DFT-PBEsol run on monoclinic Au₂AgCuIn₂ (C2, monoclinic) (remark: without LO-TO splitting) finished: top optical phonon = 226 cm-1
PET-OMAD-S (machine-learned potential) run on tetragonal BeS (beryllium sulfide) (P4₂/mnm, tetragonal) (remark: without LO-TO splitting) finished: top optical phonon = 622 cm-1
r2SCAN+D3(BJ) run on black P (Cmce) (remark: without LO-TO splitting) finished: top optical phonon = 481 cm-1; vs expt.: highest zone-centre phonon 467 cm⁻¹ (orthorhombic A17 black phosphorus, Raman)
DFT (r2SCAN) run on trigonal CdHg₂SeTe₂ (P3m1, trigonal) (remark: without LO-TO splitting) finished: top optical phonon = 164 cm-1
hybrid DFT (HSE06) run on antiperovskite Co₃ZnC (remark: doubtful; without LO-TO splitting) finished: top optical phonon = 720 cm-1
EAM (force field) run on FeNi7 (Fm-3m), on the lattice of FePd7 (remark: without LO-TO splitting) finished: top optical phonon = 150 cm-1
PET-OMat-S (machine-learned potential) run on tetragonal ZrHf₂W (P4/mmm, tetragonal) (remark: without LO-TO splitting) finished: top optical phonon = 141 cm-1
r2SCAN+D3(BJ) run on Mo3S3Se2Te (Cm), +1.5% biaxial strain in the (001) plane, other dimensions held (remark: without LO-TO splitting) finished: top optical phonon = 420 cm-1
DFT (r2SCAN) run on rhombohedral NaFeO₃ (R3̄c, rhombohedral), on the lattice of NaRuO3 (remark: doubtful: the cells may differ in a second way, such as a distortion that only some of them made, so their differences needn't come from the stated change; without LO-TO splitting) finished: top optical phonon = 439 cm-1
DFT (r2SCAN) run on BeO (P42/mnm) (remark: without LO-TO splitting) finished: top optical phonon = 996 cm-1; vs expt.: BeO (bromellite, P63mc): highest zone-centre phonon 1097 cm⁻¹ (Raman)
PET-OMat-S (machine-learned potential) run on orthorhombic ordered BeCdSe₀.₅Te₁.₅ (Amm2, orthorhombic) (remark: without LO-TO splitting) finished: top optical phonon = 453 cm-1
PET-MAD-S 1.6 (machine-learned potential) run on Fr2CsAgF6 (Fm-3m) (remark: without LO-TO splitting) finished: top optical phonon = 446 cm-1
SevenNet-l3i5 (machine-learned potential) run on rhombohedral VSiO₂ (R3̄m, rhombohedral) (remark: without LO-TO splitting) finished: top optical phonon = 1152 cm-1
DFT-PBEsol run on orthorhombic V₄WRu (Cmmm, orthorhombic), -3% biaxial strain in the (001) plane (remark: without LO-TO splitting) finished: top optical phonon = 360 cm-1
DFT-PBEsol run on rhombohedral Ba₃Ca₃Bi₂SbH₃ (R32, rhombohedral), at 2 GPa (remark: without LO-TO splitting) finished: top optical phonon = 961 cm-1
DFT (LDA) run on orthorhombic InGaS₂Se (Cmc2₁, orthorhombic) (remark: without LO-TO splitting) finished: top optical phonon = 384 cm-1
rVV10 run on triclinic H₂InCl₅ (P1, triclinic) (remark: without LO-TO splitting) finished: top optical phonon = 2600 cm-1
DFT (r2SCAN) run on hexagonal Ti₅In (P6̄2m, hexagonal) (remark: without LO-TO splitting) finished: top optical phonon = 258 cm-1
hybrid DFT (HSE06) run on CaZrBi2 (R-3m) (remark: without LO-TO splitting) finished: top optical phonon = 182 cm-1
hybrid DFT (HSE06) run on tetragonal IrPdGe₄ (P4/mmm, tetragonal) (remark: without LO-TO splitting) finished: top optical phonon = 217 cm-1
DFT (r2SCAN) run on rhombohedral ordered Ga₀.₅Al₀.₅P₀.₂₅Sb₀.₇₅ (R3m, rhombohedral) (remark: without LO-TO splitting) finished: top optical phonon = 423 cm-1
DFT (LDA) run on Cs2Al2As2S (C2/m) (remark: without LO-TO splitting) finished: top optical phonon = 417 cm-1
DFT-PBEsol run on tetragonal CaNiAlSi₂ (I4̄m2, tetragonal), on the lattice of CaPdAlSi2 (remark: without LO-TO splitting) finished: top optical phonon = 394 cm-1
hybrid DFT (HSE06) run on triclinic AlIn₃N₂PAs (P1, triclinic) (remark: without LO-TO splitting) finished: top optical phonon = 650 cm-1